DFT results

Formula	Symmetry	Case	Functional	Volume [Å³ per atom]	experiment
rutile GeO2	P42/mnm	-3.6% uniaxial strain along [001]	PET-OMAD-S (machine-learned potential)	9.3	unstrained GeO2 (P42/mnm): volume = 9.22 Å³/atom (diffraction)
ordered Sc0.5Ga0.5N	R-3m	-	PET-MAD-S 1.6 (machine-learned potential)	10.3	-